Computed values

beta-GaLiO2; r2SCANh; static dielectric constant 6.5; vs experiment: static permittivity = 8.5 (for longitudinal-wave transducer element)
ZnTe (space group F-43m); PBE+D3; static dielectric constant 11.3; vs experiment: static permittivity = 10.1